DFT results

Compound & Space group & System & Functional & Remark & Result & lab value \\
\hline
ZnIn2GeN4 & I-42m & - & r2SCANh & - & net magnetic moment μ 0.00 μB per atom & - \\
InScO$_3$ & R-3, #148 & - & HSE06 with spin-orbit coupling where it matters, over all directions & - & effective mass of electrons 0.46 m_e & - \\
SnPbTe$_2$ & R-3m, #166 & (10-17) surface & r2SCAN+rVV10 & - & γ$_{surf}$ 0.38 J/m² & - \\
GaGeTe (gallium germanium telluride) & R-3m, #166 & - & optB86b-vdW & - & theoretical density 5.31 g/cm^3; E$_{hull}$ (compound itself excluded from the hull) 1 meV/atom & density 5.3 g/cm³ (rhombohedral, directly measured, below X-ray density) \\
Al$_3$Cu$_7$Ca$_2$ & P2/m, #10 & - & r2SCAN & - & E$_{form}$ -0.26 eV/atom & - \\
Cd$_4$HgS$_5$ & I-4, #82 & - & r2SCAN+rVV10 & - & theoretical density 5.35 g/cm^3; E$_{hull}$ (compound itself excluded from the hull) 12 meV/atom; cohesive energy E$_c$ 2.81 eV/atom & Cd4HgS5 (phase not stated): density 5.492 g/cm³ (orthorhombic, calculated from X-ray cell) \\
AlInAu$_2$O$_4$ & P-3m1, #164 & - & HSE06 & - & HSE06 bulk modulus 159 GPa; HSE06 shear modulus G 50 GPa; Young's modulus calculated with HSE06 136 GPa & - \\
NaGdS2 & R-3m & - & r2SCAN+rVV10 & - & maximum atomic magnetic moment μ$_{max}$ 6.96 Bohr magnetons; μ$_{0M}$ 0.00 T; FM stabilisation energy against the most favourable competing order -2 meV per magnetic atom & saturation moment per atom 1.8 μB (powder, 0.5 K, SQUID magnetometry) \\
Mn$_3$Ge & Cmcm, #63 & - & r2SCAN & - & bulk modulus B$_0$ 74 GPa & Mn3Ge (hexagonal kagome, antiferromagnetic, P63/mmc): bulk modulus 65.9 GPa (single crystal, 300 K, resonant ultrasound spectroscopy) \\
double perovskite MgCa$_2$TeO$_6$ & - & - & r2SCAN+rVV10 & - & bulk modulus B$_0$ 145 GPa & - \\
Sc2Pd3Sn & P-3m1 & - & r2SCAN & - & volume per atom 17.7 A^3/atom & - \\
tetragonal zinc phosphide & - & - & derived from HSE06, and from the study of doping limits (r2SCAN, against HSE06's band edges) & - & energy difference between the n-type and p-type doping limits 0.92 eV & - \\
Zr5Sn3Se & P63/mcm & - & r2SCAN & - & theoretical density 7.60 g/cm^3; E$_{hull}$ (compound itself excluded from the hull) -38 meV/atom; cohesive energy E$_c$ 5.41 eV/atom; density of states at the Fermi level 0.36 per eV per atom & - \\
Nb$_3$TiC$_4$ & Cmmm, #65 & single silicon impurity atom & r2SCAN & - & E$_{sol}$(Si_C) 3.18 eV; heat of solution of silicon on the carbon sublattice at the solubility limit 3.78 eV; volume change per Si atom substituting for C 10.6 Å3 & - \\
BeHg$_3$Te$_4$ & P-43m, #215 & $\mathrm{Ag_{i}}$ & r2SCAN+rVV10 & may include the filling of a band & binding energy of an extra silver atom to the host lattice -1.49 eV & - \\
Ru$_2$BaO$_8$ & C2/m, #12 & (110) surface & r2SCAN & on (110), nearest to O & ΔE‡_diss from H$_2$(g) (r²SCAN) 0.6 eV; TS energy for H$_2$ bond scission calculated with the r2SCAN meta-GGA 0.60 eV & - \\
Zn$_6$Mg$_5$ & Cmmm, #65 & (111) surface & r2SCAN & - & vacuum work function 3.80 eV & - \\
Ca$_9$SrBa$_{17}$O$_{27}$ & P3m1, #156 & - & PBE0 & - & calculated bandgap energy 4.46 eV & - \\
Ni$_5$Ce$_2$C$_3$ & P4/mbm, #127 & - & r2SCAN & the magnetic order is undecided & maximum atomic magnetic moment μ$_{max}$ 0.82 Bohr magnetons; μ$_{0M}$ 0.15 T; magnitude of the spin polarisation of the Fermi-level density of states 65 %; FM stabilisation energy against the most favourable competing order 3 meV per magnetic atom & - \\
Mo$_2$WO$_6$ & P4$_2$/mnm, #136 & - & r2SCAN+U & - & bulk modulus B$_0$ 219 GPa & - \\
Ga2SbP & I-42d & - & the study of doping limits (r2SCAN+rVV10, against HSE06's band edges) & - & n-type Fermi-level pinning position below the conduction band edge 0.12 eV; p-type pinning energy relative to the VBM -0.85 eV & - \\
Mn3Ga4 & P4/mmm & - & r2SCAN & - & volume per atom 15.4 A^3/atom & - \\
Ga$_3$Co$_4$Fe & P4/mmm, #123 & - & r2SCAN & - & G 97 GPa; Young's modulus 249 GPa & - \\
SnZnNa$_2$S$_4$ & I-4, #82 & - & r2SCAN & - & E$_{form}$ -0.99 eV/atom & - \\
spinel CdY$_2$Se$_4$ & Fd-3m, #227 & - & evGW0 from r2SCAN & - & smallest direct gap from eigenvalue self-consistent GW0 2.15 eV & - \\
Pd$_6$FeTi & P4/mmm, #123 & - & r2SCAN & - & E$_{form}$ -0.41 eV/atom & - \\
Al$_2$SiTe & C2/m, #12 & - & r2SCAN & - & theoretical density 3.26 g/cm^3; E$_{hull}$ (compound itself excluded from the hull) 45 meV/atom; cohesive energy E$_c$ 3.72 eV/atom & - \\
W$_5$Nb$_5$Ta$_2$ & C2/m, #12 & (30-1) surface & r2SCAN & - & vacuum work function 4.70 eV & - \\
Ga$_4$La$_3$ & Immm, #71 & - & r2SCAN & - & net magnetic moment μ 0.00 μB per atom & - \\
PrNaSe$_2$ & R-3m, #166 & $\mathrm{He_{i}}$ & r2SCAN & 4f moments left out & binding energy of an extra helium atom to the host lattice -0.75 eV; relaxation volume of one He interstitial 12.3 Å3; change in total magnetization of the cell upon insertion of one He atom 0.00 Bohr magnetons & - \\
LaVO$_3$ (lanthanum vanadite) & Pnma, #62 & - & r2SCAN+U+rVV10 & - & G 47 GPa; Young's modulus 131 GPa & - \\
LaScCu4 & P6/mmm & (10-12) surface & r2SCAN & on (10−12), C next to Sc, H to Cu and Sc & ΔE‡_diss from CH$_4$(g) (r²SCAN) 0.851 eV; dissociation barrier of adsorbed CH$_4$ (r2SCAN) 1.02 eV; TS energy for CH$_4$ bond scission calculated with the r2SCAN meta-GGA 0.85 eV & - \\